Simulation summary

| Formula | Symmetry | System | Functional | Remark | Result | expt. |
|---|---|---|---|---|---|---|
| trigonal MgHgCdS3 | P3m1, no. 156 | - | DFT-r2SCAN | - | hole mass (harmonic mean over directions) 0.314 m_e | - |
| W3GaC2 | P63/mmc | -1.6% biaxial strain in the (0001) plane | TASK | - | density of states within about 0.4 eV of the Fermi level 0.577 states/eV per atom | - |
| rhombohedral ZnIn2Se4 | R3m, no. 160 | - | rev-vdW-DF2 | - | volume 27 Å³ per atom | ZnIn2Se4 (I-4): volume 26.60 Å³/atom (diffraction) |
| trigonal Cd3Be5S4Se4 | P3m1, no. 156 | - | DFT-PBEsol | - | electron effective mass 0.21 electron masses | - |
| rhombohedral Mn3WO6 | R-3, no. 148 | -1.5% uniaxial strain along [11-20], other dimensions held | TASK | not the ground state | largest spin moment on one atom 4.585 μB | unstrained Mn3WO6 (Ni3TeO6-type, R3): ordered moment 4.2 μB (for Mn, 5 K, neutron powder diffraction) |
| WMo2ReS8 | - | isolated sheet, -1% uniaxial strain along a shortest lattice vector | DFT-PBEsol | - | density of states within about 0.2 eV of the Fermi level 0.584 states/eV per atom; energy relative to the unstrained cell 0.903 meV/atom; uniaxial stress, positive in tension -0.646 N/m | - |
| BaCrO4 | I41/a | -0.5% uniaxial strain along [100] | DFT-PBEsol | - | electron effective mass 3.35 electron masses | - |
| orthorhombic ZrNiSi3 | Cmmm, no. 65 | - | HISS+SOC | - | volume 15 Å³ per atom | - |
| trigonal SiGe | P3m1, no. 156 | - | DFT-HSE06 | - | elastic Debye temperature 475.7 K | - |
| monoclinic AuBi3O6 | P2/m, no. 10 | - | DFT-r2SCAN | - | volume 15 Å³ per atom | - |
| L10 PtCo | P4/mmm | - | SevenNet-0 (machine-learned potential) | not the ground state | volume 14 Å³ per atom | volume 13.34 Å³/atom (diffraction) |
| Fe3Cu | P4/mmm | on the lattice of Fe3Ir | DFT-PBEsol | - | mean distance to the nearest neighbour 2.516 Å; mean distance from the Cu site to its 8 nearest neighbours 2.516 Å | - |
| tetragonal Mg2Co2Pb | P4/mbm, no. 127 | - | DFT-r2SCAN | doubtful; without LO-TO splitting | highest zone-center phonon 283 cm⁻¹ | - |
| monoclinic Ba2Au6Tl5In | Pm, no. 6 | - | DFT-PBEsol | - | formation energy -0.4 eV per atom | - |
| tetragonal NiMo5Ir2 | P-4m2, no. 115 | - | MS1 | - | density of states within about 0.2 eV of the Fermi level 0.972 states/eV per atom | - |
| VPd5Te | P4/mmm | +0.75% uniaxial strain along [001] | DFT-PBEsol | - | magnetic moment 0.0 μB per atom | - |